* WSeS (tungsten sulfoselenide) [P-3m1, No. 164], neutral point defect V_W (next to 6 S), periodic cell with 36 atoms: rev-vdW-DF2 computed gap between filled and empty levels 0.000 eV
* (10-11)-oriented AlB2-type molybdenum diboride surface, 10.2 Å slab: DFT-LDA density of states within about 0.2 eV of the Fermi level 0.375 states/eV per atom
* W2Se3Te [C2/m, No. 12], 2D form, 2-layer slab: DFT (PBE) electron affinity 3.43 eV
* potassium titanium lead oxide K8TiPbO8 [P1, No. 1]: DFT (PBEsol) (remark: doubtful) hole mass (harmonic mean over directions) 7.484 m_e
* Zn6SSe5 [P3m1, No. 156]: HSE06@PBE computed widest gap near the Fermi level 2.467 eV, computed gap between filled and empty levels 2.467 eV
* magnesium mercury zinc telluride Mg2HgZn2Te5 [Cm, No. 8], neutral point defect Mg_Te (site 1 of 5), periodic cell with 30 atoms: DFT (PBE) mean outward shift of the defect site's first shell of neighbours -0.019 Å, largest shift of a host atom 1.886 Å
* rock-salt CaSe [Fm-3m], (001) surface, 8.9 Å film: DFT (PBE) electron affinity 2.51 eV; vs expt.: CaSe (Fm-3m): electron affinity 2.32 eV (temperature dependence of conductivity and thermionic emission)
* Cd2Hg4S3Te3 [P3m1]: DFT (PBEsol) (remark: doubtful) elastic constant C44 12.60 GPa, Poisson's ratio (Hill average) 0.376
* NbZrCN [R3m, No. 160]: DFT (PBEsol) energy of formation -1.23 eV/atom
* Bi2SO5 [Aem2, No. 39], neutral point defect V_Bi (5-fold site), pure-element reservoirs, 32-atom supercell: r2SCAN+D3(BJ)-ATM (remark: doubtful: it includes the strain energy of another functional's geometry) defect formation energy 6.56 eV
* Ga3InAl2As4N2 [Cm, No. 8]: DFT (PBEsol) density 5.211 g/cm³, mean distance to the nearest neighbour 2.129 Å, lattice constant a 6.482 Å, lattice constant b 11.24 Å, lattice constant c 6.177 Å, β of the conventional cell 91.28 °
* Na6O2ClI [P4/mmm, No. 123]: MACE-MPA-0 (machine-learned potential) volume 20.7 Å³/atom